Simulation summary

rev-vdW-DF2 gives 1T-PtSe₂ in #164 a volume of 20.6 Å³/atom. Experimentally, it has a volume of 20.18 Å³/atom (diffraction). r2SCAN predicts that SiPd in I-4m2 has a volume of 15.6 Å³/atom. In experiments on SiPd (Pnma), the volume is 14.65 Å³/atom (diffraction). PBE predicts that YRe2SiC in Cmcm has a volume of 15.7 Å³/atom. PBE predicts that orthorhombic Mn₂IrCu in #47 (uniaxial strain ε = +1.2% along [100]) has a volume of 13.2 Å³/atom. PBE gives orthorhombic MgCdZnO₃ in #44 a volume of 13.7 Å³/atom. PET-OMat-S+D3(BJ) (machine-learned potential) gives Ga5AlN6 in P3m1 a volume of 11.3 Å³/atom. PBEsol gives tetragonal Ca₃Ru₂O₇ in #139 a volume of 12.1 Å³/atom. PBE predicts that rhombohedral ordered Ge₁.₅Si₁.₅N₄ in #146 has a volume of 10.7 Å³/atom.